First-principles data

| compound | symmetry | system | theory | remark | result | lab value |
|---|---|---|---|---|---|---|
| Al4PAs2Sb | I-42m, No. 121 | (100) facet, 8.6 Å thick layer | LDA | doubtful: the gap is so narrow that the bands may be crossed or inverted | theoretical Eg^dir 0.233 eV | - |
| Na2ZrTeO6 | R-3, No. 148 | (11-20) facet, 8.3 Å thick layer | sX-LDA | - | theoretical Eg^dir 3.478 eV | - |
| CuTeSeCl | P2_1/c, No. 14 | 2D sheet, 3-layer | r²SCAN+D3(BJ) | - | theoretical Eg^dir 1.064 eV | - |
| Pd3NiSe8 | C2/m | sheet, 1 layer | PBEsol | - | theoretical Eg^dir 0.864 eV | - |
| CdCl2-type MgCl2 | - | - | GW (G0W0 from r²SCAN) | - | theoretical Eg^dir 8.549 eV | band gap 9.2 eV |
| ScCuSSe | C2/m | (100) surface, 18.6 Å film | HSE06 | - | theoretical Eg^dir 1.730 eV | - |
| Ba2CdP2 | Cmc2_1, No. 36 | - | BLYP | - | theoretical Eg^dir 0.807 eV | - |
| K2CuVS4 | Fddd | - | HSE06 | - | theoretical Eg^dir 2.512 eV | - |
| PdSe6I2 | P-1, No. 2 | 2D sheet, 4-layer | r²SCAN+D3(BJ) | - | theoretical Eg^dir 0.879 eV | - |
| Cs5CuBi2 | R-3m, No. 166 | - | HISS+SOC | - | theoretical Eg^dir 1.051 eV | - |
| PoGa2Se4 | I4/m, No. 87 | (100) facet, 11.3 Å thick layer | HSE06 | - | theoretical Eg^dir 2.004 eV | - |
| Sn2Se3 | Pnma, No. 62 | (010) facet, 6.0 Å thick layer | HSE06 | doubtful: the cells may differ in a second way, such as a distortion that only some of them made, so their differences needn't come from the stated change | theoretical Eg^dir 2.094 eV | - |
| SnGeSe4 | C2/c, No. 15 | - | HSE06+D3 | - | theoretical Eg^dir 1.010 eV | - |
| AuGaTe3 | P-1, No. 2 | (010) facet, 12.8 Å thick layer | HSE06 | - | theoretical Eg^dir 0.402 eV | - |
| Ga4BP5 | R3m | - | HISS | - | theoretical Eg^dir 1.828 eV | - |
| Cs2GeF2Cl4 | I4/mmm, No. 139 | (100) facet, 3.5 Å thick layer | HSEsol+SOC | - | theoretical Eg^dir 5.055 eV | - |
| Hf2TiO6 | P4_2/mnm, No. 136 | (001) facet, 9.4 Å thick layer | HISS | - | theoretical Eg^dir 5.202 eV | - |
| W3Mo2S10 | Cm, No. 8 | 2D sheet, 2-layer | r²SCAN+D3(BJ) | - | theoretical Eg^dir 1.774 eV | - |
| geikielite (MgTiO3) | - | (10-11) facet, 12.5 Å thick layer | HISS | - | theoretical Eg^dir 5.996 eV | bulk MgTiO3 (R-3): band gap 3.7 eV (298 K) |
| PdAs2O6 | P-31m, No. 162 | (11-20) facet, 9.8 Å thick layer | r²SCAN | doubtful: the cells may differ in a second way, such as a distortion that only some of them made, so their differences needn't come from the stated change | theoretical Eg^dir 0.441 eV | - |
| LuBiO4 | P2/c | - | HSE06 | doubtful | theoretical Eg^dir 2.368 eV | - |
| GaCl | C2/m | sheet, 2 layers | r²SCAN+D4 | - | theoretical Eg^dir 0.984 eV | - |
| cubic ZnO2 | - | (001) facet, 7.3 Å thick layer | HSE06 | - | theoretical Eg^dir 4.032 eV | - |
| In4Se3S | P2/m, No. 10 | - | HSE06+D3 | - | theoretical Eg^dir 1.411 eV; harmonic mean of the directional hole effective masses 0.329 m₀ | - |
| Na5HCl4 | I4/mmm, No. 139 | (100) facet, 3.9 Å thick layer | HSE06 | - | theoretical Eg^dir 5.036 eV | - |
| Ti2Fe3Sb2 | R3m, No. 160 | - | HSE06 | - | theoretical Eg^dir 1.784 eV | - |
| Sb2S3 | P2_1/m, No. 11 | 2D sheet, 3-layer | LDA | - | theoretical Eg^dir 0.956 eV | bulk Sb2S3 (Pnma): smallest direct gap 1.72 eV (single crystal, optical absorption) |
| AuGaS2 | Cc | - | GW (G0W0 from r²SCAN) | - | theoretical Eg^dir 2.909 eV | - |
| In4AlAs5 | I-4, No. 82 | (100) facet, 19.0 Å thick layer | HSE06 | - | theoretical Eg^dir 1.441 eV | - |
| Na2CN2 | C2/m | (100) surface, 14.2 Å film | PBEsol | - | theoretical Eg^dir 2.748 eV | - |
| GeS | R3m, No. 160 | (11-20) facet, 11.3 Å thick layer | HSE06@PBE | - | theoretical Eg^dir 1.264 eV | bulk GeS (Pnma): smallest direct gap 1.6 eV (single crystal, room-temperature absorption) |
| InB3N4 | P3m1, No. 156 | (11-20) facet, 5.5 Å thick layer | PBEsol | doubtful: the cells may differ in a second way, such as a distortion that only some of them made, so their differences needn't come from the stated change | theoretical Eg^dir 0.897 eV | - |